* BaPd2Ga2 (Fddd): GGA-PBEsol formation energy -0.67 eV/atom
* Zr6CN (P-31c): r²SCAN formation energy -0.74 eV/atom
* Zn30OTe24S5 (P1): HSEsol formation energy -0.63 eV/atom
* ScAlHf2N2 (P6_3/mmc): r²SCAN formation energy -1.50 eV/atom
* Ba2Fe2OSe2F2 (I4/mmm): r²SCAN formation energy -2.31 eV/atom
* ZrPt8Be4 (I4/mmm): r²SCAN formation energy -0.67 eV/atom
* HgTiO3 (R-3): r2SCAN+U+rVV10 formation energy -2.12 eV/atom
* CsNb4O10 (C2/m): r²SCAN formation energy -2.80 eV/atom
* Ni2InPb2Bi4 (Pmn2_1): r²SCAN formation energy 0.02 eV/atom
* LiRu2O4 (Pnma): r²SCAN formation energy -1.30 eV/atom
* Ni3Pb2Sn (P-3m1): r²SCAN formation energy 0.02 eV/atom
* (H3O)UO2(HSeO3)(SeO4) (P2_1/c): r2SCAN+D4 formation energy -1.44 eV/atom
* Hf2CoPt5 (Amm2): r²SCAN formation energy -1.00 eV/atom
* Be2Sn2AsP3 (C2): r²SCAN formation energy -0.28 eV/atom
* TiCuGe (I4/mmm): r²SCAN formation energy -0.48 eV/atom
* LiAl7O2N6 (P-3m1): r²SCAN formation energy -1.85 eV/atom
* ZnO (Pm-3n): HSE formation energy -1.47 eV/atom [measured: ZnO (wurtzite, P63mc): formation enthalpy -83.2 kcal/mol]
* In12Ga11Si2P23 (P3m1): r2SCANh formation energy -0.39 eV/atom
* barium monosilicide (Pnma): r²SCAN formation energy -0.52 eV/atom [measured: BaSi (Cmcm): formation enthalpy -100.2 kJ/mol (powder, Knudsen effusion vapour pressures)]
* CaMgGa4Te8 (P-4): r²SCAN formation energy -0.66 eV/atom
* RaSi5PN9 (Cm): r²SCAN formation energy -1.22 eV/atom
* MgHg3S4 (P-43m): r2SCAN+rVV10 formation energy -0.55 eV/atom
* V3Pd2C2 (R-3m): r²SCAN formation energy -0.48 eV/atom
* Ta2NiRu (Cmcm): r²SCAN formation energy -0.25 eV/atom
* Ba24RhSb5I30 (C2/m): HSEsol formation energy -1.79 eV/atom
* CdBe4Te5 (P2_1): r2SCAN+rVV10 formation energy -0.45 eV/atom
* silver (Fm-3m): r²SCAN formation energy 0.00 eV/atom
* orthorhombic SrPbO3 (Pnma): r²SCAN formation energy -1.93 eV/atom [measured: formation enthalpy -949.4 kJ/mol (powder, 298.15 K, isoperibol solution calorimetry in 6M HCl)]
* CsRb3V4F12 (P6_3/mmc): r2SCAN+U formation energy -3.06 eV/atom
* Ag3SbSe2S2 (C2): r2SCAN+rVV10 formation energy -0.14 eV/atom
* Ag2TiAl (P2/m): r²SCAN formation energy -0.17 eV/atom
* Sc5Ti4N7 (C2/m): r²SCAN formation energy -1.87 eV/atom